Simulation summary

At the HISS level, NbRhCo4 (F-43m, No. 216) shows a V/N of 13.2 Å³/atom. At the DFT-r2SCAN level, Zr2CdN (Cmcm, No. 63) shows a V/N of 17.0 Å³/atom. According to DFT-HSE06, Co2PdPtNi8 (C2/m) (remark: doubtful: the cells may be in different spin or electronic states, so their differences needn't come from the stated change) has a V/N of 12.1 Å³/atom. According to DFT-r2SCAN, ordered Mg0.25Zn0.25Cd0.25Hg0.25Se (I-4, No. 82) has a V/N of 26.7 Å³/atom. At the DFT-PBEsol level, Hf2WN3 (Immm, No. 71) shows a V/N of 10.9 Å³/atom. According to SevenNet-0 (machine-learned potential), chalcopyrite copper aluminium disulphide (I-42d, No. 122) has a V/N of 18.7 Å³/atom. Measurements on it find a volume of 18.57 Å³/atom (diffraction). According to DFT-r2SCAN, Cs2KCl3 (P-3m1, No. 164) has a V/N of 38.6 Å³/atom. At the DFT-PBEsol level, PtRh3 (Cmmm, No. 65) shows a V/N of 13.9 Å³/atom.